Calculated properties

formula  space group  system  method  result  measured
hexagonal ordered W0.75Mo0.25Te2  P-6m2  -  DFT (LDA)  theoretical band gap 0.7 eV  -
rocksalt calcium monoselenide  Fm-3m  +1.12% shear strain between [001] and [110]  WC  theoretical smallest direct gap 2.824 eV  unstrained CaSe (Fm-3m): smallest direct gap = 4.9 eV
Au2In5  I4/mmm  at 8 GPa  DFT-PBE  density of states within about 0.2 eV of the Fermi level 0.421 states/eV per atom  -
Ag4Ga4SSe7  Pm  on the lattice of In4Ga4SSe7  rev-vdW-DF2  density of states within about 0.4 eV of the Fermi level 0.288 states/eV per atom  -
wurtzite indium monophosphide  P63mc  -1.6% uniaxial strain along [1-100]  GFN1-xTB (tight binding)  lowest optical phonon at the zone centre (negative if imaginary) 45.11 cm⁻¹  -
Pb5C4Ge  R3m  at 0.5 GPa  DFT-PBEsol  density of states within about 0.2 eV of the Fermi level 0.192 states/eV per atom  -
β-indium(II) selenide  P63/mmc  -4.5% biaxial strain in the (0001) plane  HSE06@PBE  theoretical band gap 1.8 eV  unstrained InSe (P63/mmc): band gap = 1.34 eV (12 K, photoluminescence)
tetragonal Be12Ta  I4/mmm  -  PET-OMat-S (machine-learned potential)  shear modulus (Hill average) 142.3 GPa; Young's modulus (Hill average) 316.4 GPa; elastic constant C11 367.3 GPa; elastic constant C12 -3.99 GPa; elastic constant C13 56.57 GPa; elastic constant C33 271.1 GPa  Young's modulus = 310 GPa (ceramic, 298 K)